DFT results

Task: estimate the r2SCAN+rVV10 result for MoTe4Br (P-1) (at 2 GPa).
Answer: atomic volume 28.5 Å³ per atom

Task: estimate the DFT (PBEsol) result for cubic BaSnSO₆ (F4̄3m).
Answer: atomic volume 12.2 Å³ per atom

Task: estimate the PET-OMat-S (machine-learned potential) result for monoclinic SnSi₂GeO₈ (C2).
Answer: atomic volume 16.2 Å³ per atom

Q: What does PET-OMat-S (machine-learned potential) give for trigonal SnSiGe₂ (P3m1) (P3m1 ordering, 75% unlike pairs)?
A: The atomic volume is 25.9 Å³ per atom.

Task: estimate the DFT (PBEsol) result for orthorhombic MoFeP (Pnma) (+0.5% uniaxial strain parallel to [001]).
Answer: atomic volume 11.8 Å³ per atom

Task: estimate the r2SCAN meta-GGA result for trigonal Ti₂W₂AlC₃ (P3m1) (+2% uniaxial strain parallel to [0001]).
Answer: atomic volume 12.1 Å³ per atom

Q: What does DFT (PBEsol) give for trigonal Pb₅C₄Ge (P3m1)?
A: The atomic volume is 20.7 Å³ per atom.

Task: estimate the DFT (PBEsol) result for Ga3AlPAs3 (R3m) (+1% biaxial strain in the (0001) plane).
Answer: atomic volume 22.4 Å³ per atom

Q: What does DFT (PBE) give for tetragonal TaAs₂ (tantalum diarsenide) (I4/mmm)?
A: The atomic volume is 17.0 Å³ per atom.

Q: What does DFT-LDA give for tetragonal GeSi₄C₅ (I4̄) (-3% uniaxial strain parallel to [110])?
A: The atomic volume is 10.2 Å³ per atom.

Q: What does r2SCAN meta-GGA give for tetragonal Li₂SrSnS₄ (I4̄2m)?
A: The atomic volume is 22.4 Å³ per atom.
As measured, it has a volume of 21.94 Å³/atom (296 K, diffraction).

Q: What does PET-OMAD-S (machine-learned potential) give for KTaO3 (Pm-3m)?
A: The atomic volume is 12.7 Å³ per atom.
In the lab, KTaO3 (Pm-3m) shows a volume of 12.69 Å³/atom (298 K, diffraction).

Task: estimate the RPBE result for cubic HfTa₃C₄ (Pm3̄m) (+1% isotropic strain within the (111) plane).
Answer: atomic volume 11.8 Å³ per atom

Task: estimate the PET-MAD-S 1.6 (machine-learned potential) result for monoclinic InGaAlP₃ (Cm) (-1% uniaxial strain parallel to [010]).
Answer: atomic volume 21.9 Å³ per atom

Task: estimate the PBE+D3(BJ) result for MoSTe (P63mc).
Answer: atomic volume 20.3 Å³ per atom

Task: estimate the DFT (PBE) result for trigonal B₃AlN₂P₂ (P3m1).
Answer: atomic volume 10.4 Å³ per atom

Q: What does r2SCAN meta-GGA give for orthorhombic YAlO₃ (yttrium monoaluminate) (Imma)?
A: The atomic volume is 10.1 Å³ per atom.
In the lab, YAlO3 (P63/mmc) shows a volume of 12.34 Å³/atom (diffraction).

Task: estimate the MACE-MPA-0 (machine-learned potential) result for rhombohedral Hf₂CN (R3̄m) (+0.5% isotropic strain within the (0001) plane).
Answer: atomic volume 12.0 Å³ per atom

Q: What does r2SCAN+D3(BJ) give for tetragonal Sn₅MgO₆ (P4mm) (+2.25% isotropic strain within the (001) plane)?
A: The atomic volume is 17.7 Å³ per atom.

Q: What does GFN1-xTB (tight binding) give for hexagonal InGaN₂ (P6₃mc) (at 2 gigapascals)?
A: The atomic volume is 13.7 Å³ per atom.

Q: What does rigid-ion Morse (force field) give for tetragonal SrCaTi₂O₆ (I4̄2m)?
A: The atomic volume is 11.7 Å³ per atom.

Task: estimate the MS2 result for L10 PdPt.
Answer: atomic volume 14.7 Å³ per atom

Task: estimate the DFT (PBEsol) result for orthorhombic MgHgSeTe (Pmm2).
Answer: atomic volume 30.6 Å³ per atom

Q: What does DFT (PBEsol) give for rhombohedral InAlPBi (R3m)?
A: The atomic volume is 28.4 Å³ per atom.